Simulation summary

With rev-vdW-DF2, we obtain for Cu3PO4 in P-3m1 a theoretical VBM–CBM gap of 0.4 eV.
With r2SCAN, we obtain for La2ScInO6 in P21/c, #14 (under an applied pressure of 6 GPa) a theoretical VBM–CBM gap of 4.6 eV.
Calculations on CoCu4Al7 in Cmm2, #35 with r2SCAN yield a theoretical VBM–CBM gap of 0.0 eV.
Calculations on Al4NAsSb2 in P3m1, #156 with HSE06 yield a theoretical VBM–CBM gap of 0.0 eV.
With PBEsol+DMFT, we obtain for FeCu2 in P21/m, #11 (+1.5% [100]/[010] shear strain) (remark: not the ground state) a theoretical VBM–CBM gap of 0.0 eV.
With HSE06, we obtain for A15 V3Ge in Pm-3n, #223 (+5.4% [110]/[001] shear strain) a theoretical VBM–CBM gap of 0.0 eV. Experimentally, unstrained V3Ge (Pm-3n) has a band gap of 0 eV (a metal, no gap).
Calculations on alpha-AgGaO2 in R-3m (+2.25% biaxial strain in the (0001) plane, other dimensions held) with TPSSh yield a theoretical VBM–CBM gap of 1.4 eV. Measurements on unstrained AgGaO2 (R-3m) find an optical gap of 2.4 eV (powder, optical onset).
With GW (G0W0 from HSE06), we obtain for CaZrN2 in R-3m, #166 (keeping the SrZrN2 lattice) a theoretical VBM–CBM gap of 1.5 eV.
Calculations on tetragonal TiRh (-1.5% strain applied along the [001] axis) with LDA yield a theoretical VBM–CBM gap of 0.0 eV. When unstrained TiRh (phase not stated) is measured, the band gap is 0 eV (a metal, no gap).
With revTPSS, we obtain for Mg3Sn3Se2Te4 in C2/m, #12 (remark: doubtful: the gap is so narrow that the bands may be crossed or inverted) a theoretical VBM–CBM gap of 0.1 eV.
Calculations on CdIn2GeP4 in I-42m with evGW@r²SCAN yield a theoretical VBM–CBM gap of 1.7 eV.
With PBEsol+SOC, we obtain for Gd2PdAl4Si2 in I4/mmm a theoretical VBM–CBM gap of 0.0 eV.
With r2SCAN, we obtain for ordered In2.5Al0.5N2Sb in Pmm2, #25 a theoretical VBM–CBM gap of 0.0 eV.
Calculations on Hf4Mo3 in R-3m, #166 (keeping the Nb4Mo3 lattice) with PBEsol yield a theoretical VBM–CBM gap of 0.0 eV.
Calculations on Pb2SnHgTe4 in P2/m, #10 with HSE06 yield a theoretical VBM–CBM gap of 0.0 eV.
Calculations on ordered PdTe0.5Se1.5 in Pc, #7 with EV93 yield a theoretical VBM–CBM gap of 0.0 eV.
Calculations on KAuCdS2 in P2/c, #13 with HSE06 yield a theoretical VBM–CBM gap of 3.0 eV.
Calculations on ZrNbP2 in P-6m2, #187 (under an applied pressure of 5 GPa) with HSE06 yield a theoretical VBM–CBM gap of 0.0 eV.
Calculations on YCo2Si2 in I4/mmm (at 10 GPa) with vdW-DF-C09 yield a theoretical VBM–CBM gap of 0.0 eV.
Calculations on CrSI in Pmmn with HSE12 yield a theoretical VBM–CBM gap of 1.7 eV.
With SCAN, we obtain for ScGeSbSe4 in R3m, #160 (+1.6% (0001) biaxial strain) a theoretical VBM–CBM gap of 0.3 eV.
Calculations on Cs2MnF4 in I4/mmm, #139 with r²SCAN0 yield a theoretical VBM–CBM gap of 5.8 eV.
With LDA, we obtain for Sc5Pt4Li in P4/mmm, #123 (-0.8% (001) biaxial strain) a theoretical VBM–CBM gap of 0.0 eV.
Calculations on ordered PdSi2.5Ge0.5P2 in P1, #1 (-1.5% strain applied along the [010] axis) with PBEsol0 yield a theoretical VBM–CBM gap of 1.0 eV.
Calculations on gamma-InSe (+2% strain applied along the [1-100] axis) with HSE06+D3 yield a theoretical VBM–CBM gap of 1.1 eV. In the lab, unstrained InSe (γ, R3m) shows a band gap of 1.25 eV (single crystal, 298 K, PL peak energy, exfoliated multilayer flake about 20 nm thick, photoluminescence).
Calculations on CsCd4N2As in P4/mmm, #123 (keeping the CsZn4N2As lattice) with HSE06 yield a theoretical VBM–CBM gap of 0.0 eV.
With HSE06, we obtain for NbCu4 in I4/m, #87 a theoretical VBM–CBM gap of 0.0 eV.
With HSE06, we obtain for VTaGe in I4/mmm, #139 a theoretical VBM–CBM gap of 0.0 eV.
With evGW@r²SCAN, we obtain for Ga2Te5 in Cmc21, #36 (under uniaxial strain of +1.6% in the [100] direction, other dimensions fixed) a theoretical VBM–CBM gap of 1.5 eV. In experiments on Ga2Te5 (I4/m), the smallest direct gap is 1.36 eV (film, optical absorption corrected for scattering).
With HSE12s, we obtain for MgZrO3 in R-3c, #167 a theoretical VBM–CBM gap of 6.1 eV.
Calculations on Ba4Al6O12Se in I-43m with PBEsol yield a theoretical VBM–CBM gap of 2.9 eV.
With TPSS, we obtain for NiAs-type MgTe a theoretical VBM–CBM gap of 1.1 eV. In experiments on MgTe (phase not stated), the band gap is 3.49 eV.